formula; symmetry; method; volume [Å³ per atom]; experiment
Sn₂Ni₂Cu₃Ag; R3̄m; MACE-MPA-0 (machine-learned potential); 15; -
Ba2CaScTi2O9; P-3m1; rMS-RPBEl; 13; -
ZnBa₂Sb₂; Cmc2₁; DFT (r2SCAN); 37; ZnBa2Sb2 (Ibam): volume = 35.37 Å³/atom (200 K, diffraction)
Sr2VN3; C2/c; PET-OMAD-S (machine-learned potential); 16; -
BiLa₂S; R3̄m; PET-OMat-S (machine-learned potential); 31; -
As2SO2; C2; SevenNet-l3i5+D3(BJ) (machine-learned potential); 19; -
KGeF2Cl; P21/m; DFT (PBEsol); 22; -
TaCaN₂; R3̄m; rev-vdW-DF2; 12; -
Nb₆W; C2/m; DFT (r2SCAN); 18; -
GaRhFeZr; F4̄3m; DFT (r2SCAN); 15; -
ordered Sn₀.₇₅Ge₀.₂₅C; Cm; DFT (r2SCAN); 21; -
La₂UO₆; P3̄m1; DFT (r2SCAN); 15; -
SnTeS; P4₂mc; vdW-DF3-opt2; 30; -
MgPb2HgSe4; I-42m; DFT (r2SCAN); 34; -
OsTiHf₂; P4/mmm; DFT (PBEsol); 18; -
NiRhV₃Ta₃; R3; hybrid DFT (HSE06); 15; -
TiZrMgO₅; C2/m; DFT (PBEsol); 12; -
InAl3Sb4; R3m; hybrid DFT (HSE06); 31; -
Cd₁₂GdLa₃; P6̄m2; DFT (r2SCAN); 25; -
Pt₃CoFe₂; Cmmm; DFT (r2SCAN); 14; -
Nb₄B₇C; P6̄m2; MS-B86bl; 10; -
stannite HgCu₂GeS₄; I4̄2m; DFT (r2SCAN); 20; volume = 19.84 Å³/atom (diffraction)
CaAu2In2; I4/mmm; DFT (r2SCAN); 24; -
Cu₂RuSc₈; C2/m; DFT (PBEsol); 20; -
CaAs₂; Pnma; DFT (PBEsol); 22; -
Ca2NbN3; C2/c; SevenNet-0 (machine-learned potential); 16; -
Hg₄Pt₄Zr; I4/mmm; DFT (PBEsol); 18; -
TiZr₃Hf₈N₄; C2/m; PET-MAD-S 1.6 (machine-learned potential); 17; -
In₄Ba₆O₁₀TeSe; I4/mmm; DFT (PBEsol); 19; -
HgPd₅Se; P4/mmm; PET-MAD-S 1.6 (machine-learned potential); 17; -
OsHBr₄Cl₂; P1̄; r²SCAN+D3(BJ); 26; -
HgCd₄SeTe₄; Imm2; DFT (r2SCAN); 34; -